DFT results

At the PET-OMAD-S (machine-learned potential) level, Ga5Al3Bi8 (R3m) shows an arithmetic mean of the Voigt and Reuss shear moduli of 18.22 GPa, an E_VRH of 47.50 GPa, a c11 of 69.07 GPa, a c12 of 27.96 GPa, a c13 of 23.68 GPa and a c33 of 73.70 GPa.
At the PET-OMat-S (machine-learned potential) level, Ga₄Se₃S₂ (C2/m, No. 12) shows an arithmetic mean of the Voigt and Reuss shear moduli of 17.06 GPa, an E_VRH of 42.23 GPa, a VRH Poisson's ratio of 0.238, a polycrystalline longitudinal elastic wave velocity vl of 3.147 km/s, a transverse acoustic velocity vT in polycrystalline form of 1.846 km/s and an elastic Debye temperature θD of 219.6 K.
At the MACE-MPA-0 (machine-learned potential) level, BeMnTe₂ (I-42d, No. 122) (remark: not the ground state) shows an arithmetic mean of the Voigt and Reuss shear moduli of 23.01 GPa, an E_VRH of 59.54 GPa, a c11 of 74.13 GPa, a c12 of 37.91 GPa, a c13 of 37.18 GPa and a c33 of 61.95 GPa.
At the MACE-MPA-0 (machine-learned potential) level, Al₇P₄As₃ (R3m, No. 160) shows an arithmetic mean of the Voigt and Reuss shear moduli of 39.88 GPa, an E_VRH of 104.3 GPa, a c11 of 152.2 GPa, a c12 of 63.60 GPa, a c13 of 53.89 GPa and a c33 of 166.0 GPa.
At the MACE-MPA-0 (machine-learned potential) level, RuO₂ (ruthenium dioxide) (C2/m, No. 12) shows an arithmetic mean of the Voigt and Reuss shear moduli of 46.12 GPa, an E_VRH of 125.5 GPa, a VRH Poisson's ratio of 0.360, a polycrystalline longitudinal elastic wave velocity vl of 5.775 km/s, a transverse acoustic velocity vT in polycrystalline form of 2.700 km/s and an elastic Debye temperature θD of 399.3 K. In the lab, RuO2 (P42/mnm) shows a Debye temperature of 587 K (single crystal, calorimetric, T^3 term of specific heat).
At the DFT-PBEsol level, ScLu₅N₆ (C2/m, No. 12) shows an arithmetic mean of the Voigt and Reuss shear moduli of 153.8 GPa, an E_VRH of 362.4 GPa, a VRH Poisson's ratio of 0.178, a polycrystalline longitudinal elastic wave velocity vl of 5.989 km/s, a transverse acoustic velocity vT in polycrystalline form of 3.748 km/s and an elastic Debye temperature θD of 527.0 K.
According to PET-OMat-S (machine-learned potential), AgIn₃As₂Te₂ (P-4m2, No. 115) has an arithmetic mean of the Voigt and Reuss shear moduli of 18.20 GPa, an E_VRH of 47.63 GPa, a c11 of 68.82 GPa, a c12 of 21.76 GPa, a c13 of 33.62 GPa and a c33 of 57.21 GPa.
According to PET-OMat-S (machine-learned potential), BaSrMgS₂I₂ (Cmmm, No. 65) has an arithmetic mean of the Voigt and Reuss shear moduli of 14.82 GPa, an E_VRH of 38.38 GPa, a highest zone-center phonon frequency of the computed cell of 351.6 cm⁻¹, a configurational energy (I4mm ordering taken as zero) of 0.196 meV atom⁻¹, a VRH Poisson's ratio of 0.295 and a polycrystalline longitudinal elastic wave velocity vl of 3.448 km/s.
According to PET-OMat-S (machine-learned potential), FeCo₃Ag (Cmcm, No. 63) has an arithmetic mean of the Voigt and Reuss shear moduli of 59.55 GPa, an E_VRH of 160.2 GPa, a VRH Poisson's ratio of 0.345, a polycrystalline longitudinal elastic wave velocity vl of 5.262 km/s, a transverse acoustic velocity vT in polycrystalline form of 2.558 km/s and an elastic Debye temperature θD of 369.4 K.
At the DFT (LDA) level, KTaO₂ (R3m, No. 160) shows an arithmetic mean of the Voigt and Reuss shear moduli of 103.6 GPa, an E_VRH of 258.7 GPa, a c11 of 375.5 GPa, a c12 of 109.4 GPa and a c13 of 58.89 GPa.
At the PET-OMat-S (machine-learned potential) level, VFeCoAg (Pmmm, No. 47) shows an arithmetic mean of the Voigt and Reuss shear moduli of 80.80 GPa, an E_VRH of 202.9 GPa, a VRH Poisson's ratio of 0.256, a polycrystalline longitudinal elastic wave velocity vl of 5.320 km/s, a transverse acoustic velocity vT in polycrystalline form of 3.047 km/s and an elastic Debye temperature θD of 428.1 K.
At the rVV10 level, C6H18B3Cl6N3Si3 (R3c) shows an arithmetic mean of the Voigt and Reuss shear moduli of 5.52 GPa, an E_VRH of 14.38 GPa, a c11 of 23.21 GPa, a c12 of 9.96 GPa and a c13 of 7.05 GPa.
According to DFT-PBEsol, Zn₃STe₂ (P3m1, No. 156) has an arithmetic mean of the Voigt and Reuss shear moduli of 24.79 GPa, an E_VRH of 64.78 GPa, a c11 of 89.37 GPa, a c12 of 40.95 GPa and a c13 of 32.62 GPa.
According to PET-MAD-S 1.6 (machine-learned potential), Sr₂CN₂Cl₂ (P-3m1, No. 164) has an arithmetic mean of the Voigt and Reuss shear moduli of 9.98 GPa, an E_VRH of 26.06 GPa, a c11 of 57.06 GPa, a c12 of 19.70 GPa, a c13 of 15.84 GPa and a c33 of 18.83 GPa.
According to PET-MAD-S 1.6 (machine-learned potential), MgScPd2 (Cmmm) has an arithmetic mean of the Voigt and Reuss shear moduli of 35.33 GPa, an E_VRH of 93.47 GPa, a VRH Poisson's ratio of 0.323, a polycrystalline longitudinal elastic wave velocity vl of 4.428 km/s, a transverse acoustic velocity vT in polycrystalline form of 2.265 km/s and an elastic Debye temperature θD of 293.8 K.
According to PET-MAD-S 1.6 (machine-learned potential), ordered SrSe₀.₂₅Te₀.₇₅ (Cmmm, No. 65) (in the unit cell of Ca₄SeTe₃) has an arithmetic mean of the Voigt and Reuss shear moduli of 31.97 GPa, an E_VRH of 82.29 GPa, a VRH Poisson's ratio of 0.287, a polycrystalline longitudinal elastic wave velocity vl of 4.430 km/s, a transverse acoustic velocity vT in polycrystalline form of 2.422 km/s and an elastic Debye temperature θD of 256.1 K.
According to PET-MAD-S 1.6 (machine-learned potential), InGa₅AsBi₅ (P3m1, No. 156) has an arithmetic mean of the Voigt and Reuss shear moduli of 25.25 GPa, an E_VRH of 63.71 GPa, a c11 of 83.05 GPa, a c12 of 28.45 GPa, a c13 of 22.04 GPa and a c33 of 89.52 GPa.
According to DFT (LDA), TlInF₆ (R-3, No. 148) has an arithmetic mean of the Voigt and Reuss shear moduli of 18.52 GPa, an E_VRH of 50.89 GPa, a c11 of 88.41 GPa, a c12 of 55.11 GPa and a c13 of 58.96 GPa.
According to DFT (r2SCAN), MgHg₃S₂Se₂ (R3m, No. 160) (in the unit cell of MgCd₃S₂Se₂) has an arithmetic mean of the Voigt and Reuss shear moduli of 14.29 GPa, an E_VRH of 39.67 GPa, a c11 of 82.08 GPa, a c12 of 48.29 GPa, a c13 of 44.48 GPa and a c33 of 90.83 GPa.
At the SevenNet-l3i5 (machine-learned potential) level, Hf₂Fe₂Zn (Immm, No. 71) shows an arithmetic mean of the Voigt and Reuss shear moduli of 33.08 GPa, an E_VRH of 92.32 GPa, a VRH Poisson's ratio of 0.396, a polycrystalline longitudinal elastic wave velocity vl of 4.112 km/s, a transverse acoustic velocity vT in polycrystalline form of 1.710 km/s and an elastic Debye temperature θD of 230.1 K.
At the PET-MAD-S 1.6 (machine-learned potential) level, K₂CaSnSe₄ (P2/m, No. 10) shows an arithmetic mean of the Voigt and Reuss shear moduli of 21.70 GPa, an E_VRH of 53.81 GPa, a VRH Poisson's ratio of 0.240, a polycrystalline longitudinal elastic wave velocity vl of 3.982 km/s, a transverse acoustic velocity vT in polycrystalline form of 2.329 km/s and an elastic Debye temperature θD of 251.2 K.
According to PET-OMat-S (machine-learned potential), SrPdSn2 (Cmcm) has an arithmetic mean of the Voigt and Reuss shear moduli of 18.53 GPa, an E_VRH of 49.64 GPa, a VRH Poisson's ratio of 0.340, a polycrystalline longitudinal elastic wave velocity vl of 3.396 km/s, a transverse acoustic velocity vT in polycrystalline form of 1.673 km/s and an elastic Debye temperature θD of 186.3 K.
At the PET-OMat-S (machine-learned potential) level, HfNb₂Si₂C₅ (P3m1, No. 156) shows an arithmetic mean of the Voigt and Reuss shear moduli of 56.27 GPa, an E_VRH of 152.5 GPa, a c11 of 276.6 GPa, a c12 of 108.0 GPa, a c13 of 125.2 GPa and a c33 of 317.6 GPa.
At the PET-MAD-S 1.6 (machine-learned potential) level, Ba₂MgP₂ (Cmc2₁, No. 36) shows an arithmetic mean of the Voigt and Reuss shear moduli of 24.63 GPa, an E_VRH of 61.10 GPa, a VRH Poisson's ratio of 0.240, a polycrystalline longitudinal elastic wave velocity vl of 4.290 km/s, a transverse acoustic velocity vT in polycrystalline form of 2.508 km/s and an elastic Debye temperature θD of 264.7 K.
At the SevenNet-l3i5 (machine-learned potential) level, LiSr2CuO4 (P4/mmm) (on the lattice of LiSr2AgO4) shows an arithmetic mean of the Voigt and Reuss shear moduli of 41.29 GPa, an E_VRH of 102.2 GPa, a c11 of 195.5 GPa, a c12 of 11.86 GPa, a c13 of 10.57 GPa and a c33 of 135.7 GPa.
At the r2SCAN+D3(BJ) level, ScSCl (R3m, No. 160) shows an arithmetic mean of the Voigt and Reuss shear moduli of 7.27 GPa, an E_VRH of 19.60 GPa, a c11 of 44.30 GPa, a c12 of 22.51 GPa and a c13 of 12.47 GPa.
According to SevenNet-l3i5 (machine-learned potential), AgTmSe2 (R-3m) (remark: doubtful: it relaxed to a cell whose proportions differ from the given one's by over 8%) has an arithmetic mean of the Voigt and Reuss shear moduli of 14.92 GPa, an E_VRH of 41.18 GPa, a c11 of 101.3 GPa, a c12 of 46.69 GPa, a c13 of 42.88 GPa and a c33 of 64.03 GPa.
At the DFT (r2SCAN) level, B20 cobalt monosilicide shows an arithmetic mean of the Voigt and Reuss shear moduli of 132.4 GPa, an E_VRH of 336.8 GPa, a c11 of 416.9 GPa, a c12 of 159.9 GPa, a c44 of 135.1 GPa and a VRH Poisson's ratio of 0.271. When CoSi (P213) is measured, the C11 is 345.3 GPa (single crystal, 300 K), the C12 is 131.3 GPa (single crystal, 300 K) and the C44 is 118.5 GPa (single crystal, 6.5 K, sound velocities).
According to SevenNet-l3i5 (machine-learned potential), WSn₃S₄Se₄ (R3m, No. 160) has an arithmetic mean of the Voigt and Reuss shear moduli of 14.74 GPa, an E_VRH of 38.04 GPa, a c11 of 47.29 GPa, a c12 of 19.83 GPa, a c13 of 19.17 GPa and a c33 of 63.85 GPa.
At the SevenNet-0 (machine-learned potential) level, CaSF (C2/m, No. 12) shows an arithmetic mean of the Voigt and Reuss shear moduli of 13.84 GPa, an E_VRH of 37.60 GPa, a VRH Poisson's ratio of 0.358, a polycrystalline longitudinal elastic wave velocity vl of 4.919 km/s, a transverse acoustic velocity vT in polycrystalline form of 2.312 km/s and an elastic Debye temperature θD of 288.0 K.
At the PET-OMat-S (machine-learned potential) level, Cs₄NiO₄ (C2/m, No. 12) (remark: doubtful: it relaxed to a cell whose proportions differ from the given one's by over 8%) shows an arithmetic mean of the Voigt and Reuss shear moduli of 7.35 GPa, an E_VRH of 19.40 GPa, a VRH Poisson's ratio of 0.320, a polycrystalline longitudinal elastic wave velocity vl of 2.445 km/s, a transverse acoustic velocity vT in polycrystalline form of 1.257 km/s and an elastic Debye temperature θD of 141.5 K.
At the DFT-PBEsol level, Au2Ag6Sb (Immm) shows an arithmetic mean of the Voigt and Reuss shear moduli of 29.05 GPa, an E_VRH of 80.53 GPa, a VRH Poisson's ratio of 0.386, a polycrystalline longitudinal elastic wave velocity vl of 3.585 km/s, a transverse acoustic velocity vT in polycrystalline form of 1.544 km/s and an elastic Debye temperature θD of 199.7 K.